Task: estimate the PBE+U result for K3MgCo2F9 (space group P4/mmm).
Answer: formation enthalpy -2.95 eV/atom

Q: What does WC give for MgZnO2 (space group R-3m) (remark: doubtful: it includes the strain energy of another functional's geometry)?
A: The total-energy difference E − E_C2/m is 4.20 meV atom⁻¹.

Q: What does GGA-PBE give for tetragonal zirconium(IV) oxide (remark: doubtful)?
A: The reciprocal of the direction-averaged inverse hole effective mass is 1.520 m0.

Task: estimate the PBE+D3(BJ) result for W3ZrSe8 (space group Pmm2, orthorhombic) (+0.5% strain applied along the [001] axis).
Answer: longest Se–neighbour distance in the first coordination sphere 2.684 Å and average strain perpendicular to the loading direction -0.086 %

Task: estimate the PET-OMat-S (machine-learned potential) result for PtCuAl4 (space group Cmmm, orthorhombic).
Answer: V/N 17.1 Å3/atom

Q: What does BLYP give for HfGeO4 (hafnium germanate) (space group Cmmm, orthorhombic) (+1.8% [001]/[100] shear strain)?
A: The E(ε) − E(0) is 1.790 meV atom⁻¹ and the shear stress component is 2.739 GPa.

Q: What does GGA-PBEsol give for BaPbCl6 (space group R-3m, rhombohedral)?
A: The lowest optical phonon frequency at Γ (imaginary shown as negative) is -48.23 1/cm.

Q: What does GGA-PBE give for Cs2TlBiBr6 (space group Fm-3m, cubic)?
A: The electron effective mass is 0.25 m0.

Task: estimate the r²SCAN result for Y2PtZn (space group P4/mmm, tetragonal).
Answer: V/N 21.9 Å3/atom

Q: What does PET-OMAD-S (machine-learned potential) give for cubic tungstia (ε_biax = +1.6% in the (111) plane)?
A: The V/N is 14.0 Å3/atom.
As measured, unstrained WO3 (P21/c) has a volume of 13.24 Å³/atom (diffraction).

Task: estimate the r²SCAN result for InGa4AlP6 (space group P3m1, trigonal) (at the lattice parameters of InGa4AlAs6).
Answer: electron effective mass 0.09 m0

Task: estimate the MACE-MPA-0 (machine-learned potential) result for SrHgPCl (space group Pmm2).
Answer: formation enthalpy -1.02 eV/atom

Task: estimate the HSE06@PBE result for B3NP2 (space group Imm2, orthorhombic) (ε_biax = +1% in the (100) plane).
Answer: calculated lowest direct bandgap 1.808 eV

Q: What does PET-OMat-S (machine-learned potential) give for rock-salt SnSe (space group Fm-3m) (+0.75% uniaxial strain along [001])?
A: The E(ε) − E(0) is 0.519 meV atom⁻¹ and the σ_uniaxial (tensile > 0) is 0.802 GPa.

Q: What does DFT-LDA give for zinc blende indium monoarsenide (-0.75% strain applied along the [111] axis)?
A: The a-axis lattice constant is 6.020 Å, the theoretical density is 5.776 g/cc, the average nearest-neighbor distance ⟨dNN⟩ is 2.603 Å, the shortest center-to-vertex distance in the In coordination polyhedron is 2.603 Å, the longest In–neighbour distance in the first coordination sphere is 2.608 Å and the average strain perpendicular to the loading direction is 0.201 %.
In experiments on unstrained InAs (cubic, F-43m), a = 6.058 Å. In experiments on unstrained InAs (sphalerite, F-43m), the density is 5.66 g/cm³.

Q: What does GGA-PBEsol give for a two-dimensional structure of GeSe (germanium(II) selenide) (-2% equibiaxial in-plane strain) (remark: without LO-TO splitting)?
A: The top zone-centre optical mode is 231 1/cm.